Calculated properties

In3GaSb4 [Cm, monoclinic] / PET-OMat-S (machine-learned potential) / volume 35 Å³ per atom
InAg2AuO2 [P21/m] / SevenNet-0 (machine-learned potential) / volume 18 Å³ per atom
InB3Sb4 [Pmm2, orthorhombic] / PET-OMat-S (machine-learned potential) / volume 22 Å³ per atom
Ca3Sr [Pm-3m] / DFT (PBEsol) / volume 43 Å³ per atom
SnSi2 [I-4m2, tetragonal] / DFT-LDA (remark: doubtful: it relaxed to a cell whose proportions differ from the given one's by over 8%) / volume 24 Å³ per atom
beta-Ge3N4 [P63/m, hexagonal] / MACE-MPA-0+D3(BJ) (machine-learned potential) / volume 12 Å³ per atom
SnGeSTe [R3m, rhombohedral] / DFT (PBEsol) / volume 25 Å³ per atom
La2SO6 [C2/c] / PET-OMAD-S (machine-learned potential) / volume 14 Å³ per atom
Ca2TiNbO6 [P4/mmm, tetragonal] / MACE-MPA-0 (machine-learned potential) / volume 13 Å³ per atom
AlInO3 [P63/mmc, hexagonal] / MACE-MPA-0 (machine-learned potential) / volume 11 Å³ per atom
GeSnO4 [P21/c, monoclinic] / rigid-ion Morse (force field) / volume 11 Å³ per atom
alpha-SnO / r²SCAN+rVV10 / volume 17 Å³ per atom [lab value: volume 17.46 Å³/atom (diffraction)]
Sr2HgSn [I4/mmm, tetragonal] / r²SCAN+D3(BJ)-ATM+SOC / volume 32 Å³ per atom
δ′-NbN / DFT (PBEsol) / volume 10 Å³ per atom [lab value: volume 10.55 Å³/atom (diffraction)]
Bi4O4BrCl3 [I4mm] / PBE+D3(BJ) / volume 19 Å³ per atom
B2 RuAl / r2SCAN meta-GGA / volume 13 Å³ per atom [lab value: volume 13.39 Å³/atom (diffraction)]
HfTiGe2 [Amm2, orthorhombic] / DFT (PBE) / volume 18 Å³ per atom
SnPb3SSe2Te [Pmmm] / PET-OMat-S (machine-learned potential) / volume 30 Å³ per atom
LiAgSnSb2 [P-4m2, tetragonal] / DFT (PBE) / volume 29 Å³ per atom
BaSrTa2N2O4 [I-42m, tetragonal] / DFT (PBE) / volume 14 Å³ per atom
Hg3Zn2Se2Te3 [R3m, rhombohedral] / Stillinger-Weber (force field) / volume 29 Å³ per atom
AlB3As4 [P-43m, cubic] / PET-OMat-S (machine-learned potential) / volume 16 Å³ per atom
SnSi3 [Pmma, orthorhombic] / DFT (PBEsol) / volume 23 Å³ per atom
Sc4AlGaN6 [Cmmm, orthorhombic] / revTPSS / volume 11 Å³ per atom
Ga4Al4N2As5P [Cm, monoclinic] / GFN1-xTB (tight binding) / volume 19 Å³ per atom
K2Ag8Te3Se3 [Pmm2, orthorhombic] / MACE-MPA-0 (machine-learned potential) / volume 27 Å³ per atom
PtNiSi2 [P4mm] / DFT (PBEsol) / volume 13 Å³ per atom
TaSnS2 [P63/mmc] / DFT (PBEsol) / volume 20 Å³ per atom [lab value: volume 20.49 Å³/atom (diffraction)]
3R-AgRhO2 / DFT (PBE) / volume 13 Å³ per atom
tetragonal SiS2 / DFT (PBE) / volume 23 Å³ per atom [lab value: volume 21.34 Å³/atom (diffraction)]
Ge4Si [C2/m, monoclinic] / DFT (PBE) / volume 23 Å³ per atom
zinc-blende GaP [F-43m, cubic] / PBEsol+D3 / volume 20 Å³ per atom [lab value: volume 20.24 Å³/atom (diffraction)]